Q: What does DFT-PBE give for Zr$_{6}$FeTe$_{2}$ (P$\bar{6}$2m) ((0001) plane strained biaxially by +1.5%)?
A: The mean atomic volume is 21.7 Å³ per atom.

In the lab, Au2Bi (Fd-3m) at ambient pressure shows a volume of 20.87 Å³/atom (diffraction).
Q: What does PBE+D3 give for Au$_{2}$Bi (P6$_{3}$/mmc) (pressure: 0.5 GPa)?
A: The mean atomic volume is 21.7 Å³ per atom.

Task: estimate the EAM (force field) result for CoCu$_{2}$Al (Immm) ((001) plane strained biaxially by +1.5%).
Answer: mean atomic volume 13.1 Å³ per atom

Task: estimate the PET-MAD-S 1.6 (machine-learned potential) result for Pb2ZrGeN4 (Cm) (-2% biaxial strain in the (100) plane).
Answer: mean atomic volume 16.1 Å³ per atom